[DFT-HSE06] CuCrS2 (copper chromium disulfide) (No. 160): maximum local spin moment = 3.056 Bohr magnetons [experiment: ordered moment = 2.37 μB (for Cr, by neutron diffraction)]
[DFT-PBEsol] rhombohedral BiFeO3 (R3c), -0.75% biaxial strain in the (0001) plane: maximum local spin moment = 3.599 Bohr magnetons, energy relative to the unstrained structure = 1.470 meV/atom, direction-averaged in-plane stress σ_ip (positive for tension) = -2.367 GPa [experiment: unstrained BiFeO3 (R3c): ordered moment = 3.75 μB (for Fe)]
[DFT-PBE] MnCu4In (P63mc): maximum local spin moment = 3.950 Bohr magnetons [experiment: ordered moment = 4.5 μB (for Mn, at 22 K, by neutron diffraction)]
[DFT-PBE] ScBi2FeO6 (No. 146), under biaxial strain of -1% in the (0001) plane: maximum local spin moment = 3.928 Bohr magnetons, energy relative to the unstrained structure = 2.338 meV/atom, direction-averaged in-plane stress σ_ip (positive for tension) = -2.605 GPa
[PBE+U] KBa2V3O9 (P-3m1): maximum local spin moment = 0.940 Bohr magnetons
[DFT-r2SCAN] Co2ZrSnH6 (No. 38), ferromagnetic (remark: doubtful): maximum local spin moment = 1.410 Bohr magnetons
[DFT-PBEsol] Fe3Pt2Mn (No. 123): maximum local spin moment = 2.995 Bohr magnetons
[DFT-r2SCAN] Rb2Co3S4 (No. 69): maximum local spin moment = 1.004 Bohr magnetons
[DFT-r2SCAN] MnBr2 (manganese(II) bromide) (No. 12), under 1.5 GPa pressure: maximum local spin moment = 4.483 Bohr magnetons [experiment: MnBr2 (CdI2 type, P-3m1) at ambient pressure: ordered moment = 5 μB (for Mn)]
[PBE+U] Eu2IrAl3 (P63/mmc): maximum local spin moment = 6.740 Bohr magnetons
[DFT-r2SCAN] HfNbTi2O8 (No. 47), under biaxial strain of +2% in the (100) plane: maximum local spin moment = 0.410 Bohr magnetons
[DFT-PBE] Ti3VO8 (No. 71), +1% strain along [010], no Poisson relaxation: maximum local spin moment = 0.881 Bohr magnetons, energy relative to the unstrained structure = 1.239 meV/atom, uniaxial stress σ (positive in tension) = 4.163 GPa